tetragonal hafnium(IV) selenide in P42/nmc, No. 137 by DFT (PBEsol) (remark: without LO-TO splitting) -> maximum zone-center phonon frequency (no LO-TO splitting) 233 cm-1
WMo2CrN4 in P3m1 by PET-OMat-S (machine-learned potential) (remark: without LO-TO splitting) -> maximum zone-center phonon frequency (no LO-TO splitting) 578 cm-1
B1 lead monoselenide by DFT (PBEsol) (remark: without LO-TO splitting) -> maximum zone-center phonon frequency (no LO-TO splitting) 54 cm-1 [expt.: zone-centre TO phonon 44 cm⁻¹ (NaCl type, 77 K)]
cubic IrSc in Pm-3m, No. 221, on the lattice of LuIr by r2SCAN meta-GGA (remark: without LO-TO splitting) -> maximum zone-center phonon frequency (no LO-TO splitting) 161 cm-1
trigonal Ga5InAs6 in P3m1, No. 156, -2% uniaxial strain along [0001] by MACE-MPA-0+D3(BJ) (machine-learned potential) (remark: without LO-TO splitting) -> maximum zone-center phonon frequency (no LO-TO splitting) 265 cm-1
orthorhombic PbZrSrBaO6 in Pmmm, No. 47 by MACE-MPA-0 (machine-learned potential) (remark: without LO-TO splitting) -> maximum zone-center phonon frequency (no LO-TO splitting) 699 cm-1
cubic zinc telluride in F-43m, No. 216, -1.2% biaxial strain in the (001) plane by SevenNet-0 (machine-learned potential) (remark: without LO-TO splitting) -> maximum zone-center phonon frequency (no LO-TO splitting) 159 cm-1 [expt.: unstrained ZnTe (zinc blende, F-43m): highest zone-centre phonon 177 cm⁻¹ (single crystal, 300 K, off-resonance Raman)]
monoclinic VTiNb2O8 in Cm, No. 8 by CHGNet 0.3.0 (machine-learned potential) (remark: without LO-TO splitting) -> maximum zone-center phonon frequency (no LO-TO splitting) 672 cm-1